DFT results

[GGA-PBE] PdTe2 (space group P-3m1): average volume per atom = 25.1 Å³/atom; vs experiment: volume 23.90 Å³/atom (113 K, diffraction)
[Tersoff (force field)] beta-quartz silicon(IV) oxide, (0001) plane strained biaxially by -2%: average volume per atom = 14.1 Å³/atom; vs experiment: unstrained SiO2 (P6222): volume 13.23 Å³/atom (diffraction)